When Y₅Cu₂ [No. 15] is calculated with r2SCAN, the formation energy per atom is -0.1 eV atom⁻¹.
When CdBeSe₂ [No. 122] is calculated with r2SCAN+rVV10, the formation energy per atom is -0.8 eV atom⁻¹.
We ran r2SCAN+rVV10 on Y₅Sn₃ [No. 193] and found that its formation energy per atom is -0.9 eV atom⁻¹. Experiment gives it a formation enthalpy of -582.4 kJ/mol (calorimetry).
When Ta₄Nb₈O₂₈BrF₃ [No. 65] is calculated with HSE06, the formation energy per atom is -2.7 eV atom⁻¹.
We ran r2SCAN on Ba₂MgSeO₆ [No. 225] and found that its formation energy per atom is -2.2 eV atom⁻¹.
When Ti3PtC [R-3c] is calculated with r2SCAN, the formation energy per atom is -0.9 eV atom⁻¹.
When Cs2Sr2(CO3)3 [I213] is calculated with r2SCAN+rVV10, the formation energy per atom is -2.3 eV atom⁻¹.
When W₂BeB [No. 38] is calculated with r2SCAN, the formation energy per atom is -0.4 eV atom⁻¹.